* hexagonal ZnPbTe$_2$ (P6$_3$mc): PBE (remark: doubtful: it includes the strain energy of another functional's geometry) E$_f$ -0.34 eV/atom
* monoclinic ZnBe$_5$O$_6$ (Cm), +1% biaxial strain in the (001) plane: PBE lattice parameter along the a axis 14.94 Å, b-axis length 2.808 Å, lattice constant c 4.541 Å, calculated density 3.598 g/cc, mean nearest-neighbour distance 1.678 Å, shortest Be–neighbor distance in the first coordination shell 1.595 Å
* La2FeAlO6 (I4/m), -1.5% biaxial strain in the (110) plane: PBE (remark: doubtful: the cells may be in different spin or electronic states, so their differences needn't come from the stated change) mean atomic volume 11.1 Å³ per atom
* rhombohedral SnPb$_4$Se$_5$ (R-3m): GFN1-xTB (tight binding) mean atomic volume 25.2 Å³ per atom
* rhombohedral BiLi$_2$PO$_6$ (R3): PBEsol (remark: doubtful) hole eff. mass (directional harmonic avg.) 3.384 m₀
* NbScSe$_2$Te$_2$, free-standing 2D crystal: PBEsol electronic density of states near the Fermi level (within about 0.2 eV) 0.364 states/eV per atom
* trigonal GeSc$_4$Te$_7$ (P-3m1), +0.8% biaxial strain in the (0001) plane: rev-vdW-DF2 effective mass of electrons 0.61 m₀
* Ti2ZnSn (Pmmm), at 1.5 GPa: PBEsol lattice parameter along the a axis 2.913 Å, b-axis length 4.000 Å, lattice constant c 5.664 Å, calculated density 7.041 g/cc, mean nearest-neighbour distance 2.746 Å, shortest Ti–neighbor distance in the first coordination shell 2.670 Å
* tetragonal WTaC$_2$ (P4/mmm), +1.2% biaxial strain in the (001) plane: PBE electronic density of states near the Fermi level (within about 0.2 eV) 0.398 states/eV per atom, Fermi velocity averaged over the Fermi surface 8.477 10⁵ m/s, mean in-plane stress (negative in compression) 9.711 GPa
* MnPtTe2 (P-3m1): LDA E$_f$ -0.04 eV/atom
* β-Zr$_2$N$_2$S, -1.5% uniaxial strain along [1-100]: PET-MAD-S 1.6 (machine-learned potential) mean atomic volume 14.5 Å³ per atom; vs experimental value: unstrained Zr2N2S (P63/mmc): volume = 14.47 Å³/atom (diffraction)
* tetragonal Ni$_2$LaP$_2$ (I4/mmm), +2% uniaxial strain along [110], other dimensions held: PBE mean nearest-neighbour distance 2.480 Å, shortest La–neighbor distance in the first coordination shell 3.108 Å, distance from La to its farthest first-shell neighbor 3.160 Å